DFT-PBEsol predicts that Zr6Ru4In3 in I4/mmm has a volume of 19 Å³ per atom.
DFT-r2SCAN gives Pt7Al in Fm-3m a volume of 15 Å³ per atom.
DFT-r2SCAN gives Ba4Bi2RhIrO10 in P-1 a volume of 16 Å³ per atom.
DFT-r2SCAN predicts that La4IrCu2Si3HBr in R3m has a volume of 22 Å³ per atom.
r2SCAN+U predicts that Ni16VSi7O32 in P-43m has a volume of 9 Å³ per atom.
HSE06+D3 gives TlBi4In6GaS18 in Pm a volume of 22 Å³ per atom.
HSEsol predicts that ScZrIr2 in P4/mmm has a volume of 17 Å³ per atom.
DFT-r2SCAN gives MgSc4Al6O16 in C2 a volume of 11 Å³ per atom.
r2SCANh gives Ag3PO4 (trisilver phosphate) in P-43n a volume of 14 Å³ per atom. When it is measured, the volume is 13.68 Å³/atom (diffraction).
DFT-r2SCAN predicts that Zn3Re4Si5O6N10 in R3m (no spin) has a volume of 10 Å³ per atom.
r2SCAN+rVV10 predicts that ordered Zn2In1.5Ga1.5As3Te2 in P1 has a volume of 26 Å³ per atom.
DFT-r2SCAN gives MgAl4Sb5 in I-4 a volume of 30 Å³ per atom.
DFT-r2SCAN predicts that Ti4Hg2C3 in P-3m1 has a volume of 13 Å³ per atom.
r2SCANh gives LiCuAl2S4 in Pc a volume of 19 Å³ per atom.
DFT-r2SCAN predicts that La9O9(O3)(O2)4 in Cm has a volume of 16 Å³ per atom.
DFT-r2SCAN gives Li3Zn4SbS8 in P-4 a volume of 21 Å³ per atom.
r2SCAN+rVV10 predicts that Zn2AsI in I-42d has a volume of 27 Å³ per atom.
HSE06+D3 predicts that Cd3(OH)2Cl4 in P3m1 has a volume of 17 Å³ per atom.
r2SCAN+rVV10 gives ordered LiCaSb0.75As0.25 in P-62m a volume of 24 Å³ per atom.
PBE0 predicts that Ni2RuRe3O11F in Amm2 has a volume of 11 Å³ per atom.
DFT-r2SCAN predicts that MgTaCoOs in F-43m has a volume of 15 Å³ per atom.
r2SCAN+U predicts that Cd2V2O7 (cadmium pyrovanadate) in I4_1md has a volume of 11 Å³ per atom. In experiments on Cd2V2O7 (P-1), the volume is 12.79 Å³/atom (296 K, diffraction).
r2SCAN+rVV10 predicts that Al7RuWSi15O42(O2)3 in P1 has a volume of 12 Å³ per atom.
DFT-r2SCAN gives TlLu7Ge4O20 in P1 a volume of 13 Å³ per atom.